Computed values

Compound  Space group  experiment  Theory  Result
Hf3Ta3N  Fd-3m  -  r2SCAN meta-GGA  unscreened plasma frequency 2.07 eV; rms electron group velocity at EF 1.86 ×10⁵ m/s; resistivity–mean free path product (ρλ) 24.0 ×10⁻¹⁶ Ω m²
VNi2Pt2  C2/m  -  r2SCAN meta-GGA  R at λ = 450 nm 70 %; R at λ = 550 nm 67 %; R at λ = 633 nm 68 %; R at λ = 650 nm 69 %
C2H8ClNS  P2_1/c  volume = 10.78 Å³/atom (173 K, diffraction)  r2SCAN+rVV10  volume 10.3 Å³ per atom
HfZrZn2Ga  Amm2  -  r2SCAN meta-GGA  unscreened plasma frequency 3.38 eV; rms electron group velocity at EF 4.31 ×10⁵ m/s; resistivity–mean free path product (ρλ) 19.5 ×10⁻¹⁶ Ω m²; lowest plasma frequency ωp 3.11 eV; ħω_p (max) 3.85 eV; ρλ product along the best axis 15.1 ×10⁻¹⁶ Ω m²